Calculated properties

According to TM, UBC (space group Cmcm) (+2.4% biaxial strain in the (001) plane) has a cell volume per atom of 11.8 Å³/atom.

According to PET-OMat-S (machine-learned potential), Rh2ZnAuBi8 (space group I4/mmm) has a lowest zone-center optical phonon frequency (negative if imaginary) of 31.02 1/cm.

In experiments on PdS (tetragonal PdS, P42/m), the highest zone-centre phonon is 400.1 cm⁻¹ (ceramic, 10 K, Raman scattering). At the PBEsol level, hexagonal palladium sulfide (space group P63/mmc) (remark: without LO-TO splitting) shows a highest optical phonon frequency at Γ of 223 1/cm.

According to HSE06, triclinic intermetallic TaWRh4Ni2 (space group P1) has a density of states within about 0.4 eV of the Fermi energy of 0.456 states/eV per atom.